Compound & Symmetry & Case & expt. & Functional & Remark & Mean atomic volume [Å³ per atom] \\
\hline
Mn-Pt-Cu compound MnPtCu & P3m1 & - & - & PBE & not the ground state & 14.2 \\
MgCdSe2 & P63mc & - & - & PBE & - & 28.4 \\
ordered InSe$_{0.75}$S$_{0.25}$ & P3m1 & - & - & MACE-MPA-0+D3(BJ) (machine-learned potential) & - & 29.6 \\
wurtzite ZnTe & P63mc & - & volume 27.59 Å³/atom (diffraction) & RPBE+D3 & - & 28.8 \\
magnesium telluride MgTe$_{3}$ & P$\bar{4}$2$_{1}$m & (001) biaxial strain, ε = -1% & - & PET-MAD-S 1.6 (machine-learned potential) & - & 34.2 \\
Sn2Ge3Se3Te2 & R3m & +2.4% uniaxial strain along [010] & - & PET-OMAD-S (machine-learned potential) & - & 25.5 \\
ordered Sn$_{0.5}$Si$_{0.5}$C & P$\bar{4}$m2 & - & - & SevenNet-0 (machine-learned potential) & - & 13.2 \\
ordered NbAs$_{0.25}$P$_{0.75}$ & Pmm2 & uniaxial strain ε = +1.5% along [010] & - & SevenNet-l3i5 (machine-learned potential) & - & 16.7 \\
potassium lithium telluride KLiTe & P4/nmm & (001) biaxial strain, ε = -2% & unstrained KLiTe (P4/nmm): volume 30.12 Å³/atom (diffraction) & SevenNet-l3i5 (machine-learned potential) & - & 29.9 \\
ordered In$_{0.75}$Al$_{0.25}$Sb & Cm & (010) biaxial strain, ε = +1% & - & PET-OMat-S+D3(BJ) (machine-learned potential) & - & 33.9 \\
PbGe$_{2}$Si$_{5}$ & R3m & - & - & GFN1-xTB (tight binding) & - & 24.7 \\
LiBeSb & P63/mmc & - & LiBeSb (P63mc): volume 16.78 Å³/atom (diffraction) & r²SCAN+D3(BJ) & - & 19.0 \\
lead aluminum zirconium oxide PbAl$_{2}$ZrO$_{6}$ & Imm2 & - & - & MACE-MPA-0 (machine-learned potential) & - & 11.0 \\
B3NPAs & P3m1 & - & - & PET-OMAD-S (machine-learned potential) & - & 10.4 \\
Zn$_{2}$HfGeO$_{6}$ & R3 & - & - & SevenNet-0 (machine-learned potential) & - & 10.8 \\
ordered MoSi$_{0.5}$Ge$_{1.5}$ & Pm & - & - & PW91 & - & 15.9 \\
Ni & Fm-3m & - & volume 10.94 Å³/atom (diffraction) & SCAN & - & 10.3 \\
BaSrZrNbO$_{6}$ & F$\bar{4}$3m & - & - & MACE-MPA-0 (machine-learned potential) & - & 14.5 \\
scandium barium tantalum oxide ScBa$_{2}$TaO$_{6}$ & P4/mmm & ordered P4/mmm structure with 33% unlike-atom pairs & - & SevenNet-0 (machine-learned potential) & - & 14.4 \\
CuPt-ordered Ga2AsSb & R3m & +3% uniaxial strain along [0001] & - & r²SCAN & - & 26.3 \\
rubidium chromium tin oxide Rb$_{2}$CrSn$_{3}$O$_{9}$ & P6$_{3}$/mmc & - & - & PBE+U & - & 15.5 \\
wurtzite cadmium(II) sulfide & - & - & volume 25.12 Å³/atom (diffraction) & PBE & - & 26.6 \\
TiNb3Mo2C3 & P3m1 & - & - & PBE & - & 13.4 \\
Ca2SnPI3 & P4/mmm & - & - & PET-OMat-S (machine-learned potential) & - & 34.5 \\
ordered Zr$_{0.25}$Ti$_{0.75}$N & I4/mmm & - & - & PBEsol & - & 10.0 \\
K$_{3}$ClBr$_{2}$ & P$\bar{6}$m2 & ordered P$\bar{6}$m2 structure with 19% unlike-atom pairs & - & PBEsol & - & 33.7 \\
BaMnO3 & P63mc & - & BaMnO3 (P63/mmc): volume 13.03 Å³/atom (diffraction) & PBEsol & not the ground state & 13.5 \\
Lu (lutecium) & P6$_{3}$/mmc & under 6 GPa & Lu (P63/mmc) at ambient pressure: volume 29.50 Å³/atom (diffraction) & SevenNet-0 (machine-learned potential) & - & 26.4 \\
Co-Pd-Pt-Cu compound Co$_{2}$PdPtCu$_{4}$ & P4mm & under 5 GPa & - & PBE & - & 12.4 \\
AlB5P6 & P-62m & - & - & PBE+D3(BJ) & - & 16.3 \\
Pt2Ni2GeSi3 & Pm & - & - & WC & - & 13.9 \\
SnGeSiO$_{6}$ & P2 & - & - & rigid-ion Morse (force field) & - & 18.0 \\